Benchmark for KPb2(CO3)2F (P63/mmc)

Band gap
- calculated, DFT-LDA: 3.02 eV
- calculated, r2SCAN+D3(BJ): 3.72 eV
- calculated, HSE06 hybrid DFT: 4.47 eV
- calculated, TASK: 4.77 eV
- calculated, rVV10: 3.05 eV
- calculated, r2SCAN+rVV10: 3.69 eV
- calculated, vdW-DF-C09: 2.96 eV
- calculated, HSE06+D3: 4.44 eV
- experiment: 3.9 eV (UV-vis absorption edge)

Lattice constant c
- calculated, HSE06+D3: 14.08 Å
- experiment: 13.93 Å (296 K, diffraction)

Density
- calculated, r2SCAN+rVV10: 5.94 g/cm³
- calculated, HSE06+D3: 5.755 g/cm³
- experiment: 5.807 g/cm³ (X-ray density)